Calculated properties

trigonal TaTiLaO6 (No. 163), (0001) in-plane biaxial strain of +1%, no out-of-plane cell relaxation by DFT (PBEsol) => calculated band gap 3.52 eV
GdAsO4 (I41/amd) by hybrid DFT (HSE06) => calculated band gap 6.07 eV
monoclinic Ti2Zr2Se7S (No. 8) by rVV10 => calculated band gap 0.00 eV
tetragonal AlCuRuPt (No. 131) by PBEsol+DMFT => calculated band gap 0.00 eV
orthorhombic Zn2Au2Sr (No. 69) by hybrid DFT (HSE06) => calculated band gap 0.00 eV
monoclinic Rh2Ba2Si3Ge3 (No. 5) by LAK => calculated band gap 0.00 eV
orthorhombic AlBNAs (No. 25), with the lattice vectors of AlBNP by hybrid DFT (HSE06) => calculated band gap 0.00 eV
monoclinic W2TiTa (No. 10) by DFT (PBEsol) => calculated band gap 0.00 eV
rhombohedral Sr2SCl2 (No. 166) by HSE06+D3 => calculated band gap 4.91 eV
tetragonal Zn2WTi3 (No. 123) by hybrid DFT (HSE06) => calculated band gap 0.00 eV
orthorhombic PdSrH4 (No. 71) by r2SCAN+D3(BJ) => calculated band gap 1.81 eV
tetragonal Nb2Zr2CN3 (No. 99) by HSEsol => calculated band gap 0.00 eV
trigonal Ba4B2O6BrCl (No. 156) by DFT (PBEsol) => calculated band gap 3.57 eV
monoclinic Sr6SeSTe4 (No. 12) by HSE03 => calculated band gap 2.30 eV
tetragonal HgAg2SiTe4 (No. 121) by LDA+U => calculated band gap 0.00 eV
YPb2SbO6 (C2/m), +1.5% shear strain between [001] and [010] by hybrid DFT (HSE06) => calculated band gap 3.38 eV
rhombohedral Cd3Hg2S4Se (No. 160), +1% (0001) biaxial strain by DFT (LDA) => calculated band gap 0.00 eV
MgCu2SiTe3Se (Cm) by rMGGAC => calculated band gap 1.31 eV
monoclinic HfK2Cl2I4 (No. 12) by hybrid DFT (HSE06) => calculated band gap 3.02 eV
tetragonal RuIrW2 (No. 123) by r2SCAN+SOC => calculated band gap 0.00 eV
trigonal AlInAg2O4 (No. 164), with the lattice vectors of Ag2InGaO4 by r2SCANh => calculated band gap 1.85 eV
tetragonal ZnNaAsO4 (No. 82), +2% axial strain along [100] at fixed cross-section by HSEsol => calculated band gap 4.85 eV
trigonal La2O3 (No. 164), pressurized to 8 GPa by HSE12+SOC => calculated band gap 5.69 eV; vs lab value: La2O3 (P-3m1) at ambient pressure: band gap 5.5 eV (optical edge)
rhombohedral In4ZnN4S (No. 160), -1% (0001) biaxial strain by DFT (r2SCAN) => calculated band gap 0.00 eV